At the DFT (PBE) level, ScIn2GaO6 in R3 (-1% biaxial strain in the (0001) plane) shows a volume per atom of 12 Å3/atom.
As measured, unstrained Se (P3121) has a volume of 27.26 Å³/atom (diffraction). At the PBE+D3 level, Se in P3121 (-1% uniaxial strain along [0001]) shows a volume per atom of 26 Å3/atom.
At the DFT (PBEsol) level, InGaAsSb in R3m shows a volume per atom of 29 Å3/atom.
According to DFT (PBE), NaRbSn2I6 in P4/mmm has a volume per atom of 49 Å3/atom.